At the r²SCAN+SOC level, a tetragonal YPt₅Al₂(1 0 0) slab (space group I4/mmm, No. 139) (4.1 Å film) (remark: doubtful: it includes the strain energy of another functional's geometry) shows a γ_surf of 1.74 J/m².
According to PBEsol, a (100)-oriented slab of YScGa (about 8 Å thick (on the ordered crystal's own axes)) has a density of electronic states g(E) within roughly 0.2 eV on either side of the Fermi level of 1.053 states/eV per atom.
At the r²SCAN+rVV10 level, tetragonal TaSe₄ (space group P4/mcc, No. 124) shows a density of electronic states g(E) within roughly 0.4 eV on either side of the Fermi level of 0.245 states/eV per atom.
Experimentally, undoped ScCuO2 (3-layer polytype, R-3m) has an optical gap of 3.88 eV (powder, UV-vis absorption spectra). At the revPBE0 level, Cr substituting for Sc in delafossite ScCuO2 (space group R-3m) (1 in 7) shows a calculated maximum gap around the Fermi energy of 4.315 eV, a calculated electronic gap between occupied and empty levels of 4.315 eV, a net spin magnetisation per cell of 3 μB and a max. atomic spin moment m_s of 2.888 μB.
At the r²SCAN+rVV10 level, a neutral Ga-site vacancy (VGa) in tetragonal InGaAl₂N₄ (space group I4̄2m, No. 121) (32-atom cell) shows a net spin magnetisation per cell of 3 μB and a max. atomic spin moment m_s of 0.489 μB.
At the r²SCAN level, Ta2TiSiC4 (space group P3m1) shows a unit-cell parameter a of 3.290 Å, a cell parameter along the c axis of 11.04 Å, a density of 7.796 g/cm3, an avg. NN distance r_NN of 1.992 Å and a min. internuclear distance of 1.931 Å.
At the PBEsol level, ZrTaTiWC4 (space group Cm) shows a K_0 of 305 GPa.
At the r²SCAN level, a neutral Zn-site vacancy (VZn) in triclinic ZnN₆ (space group P1, No. 1) (28-atom cell) shows a net spin magnetisation per cell of 2 μB and a max. atomic spin moment m_s of 0.160 μB.
At the MACE-MPA-0 (machine-learned potential) level, monoclinic Te₂SeSO₈ (space group Cm, No. 8) shows a Γ-point frequency of the computational cell's topmost phonon branch of 843.5 cm-1 and a mixing energy relative to TeSeO₄ and TeSO₄ in the Ima2 structure of -1.165 meV per atom.
According to HSE06, tetragonal SrCa₂LaIr (space group P4/mmm, No. 123) has a density of electronic states g(E) within roughly 0.4 eV on either side of the Fermi level of 0.604 states/eV per atom.
At the PBEsol level, the (10-10) surface of SrPtZn (space group P-62m) (18.8 Å film) shows a WF of 2.38 eV.
At the HSEsol level, tetragonal SrAgO₂ (space group P4/mmm, No. 123) shows a density of electronic states g(E) within roughly 0.4 eV on either side of the Fermi level of 0.126 states/eV per atom.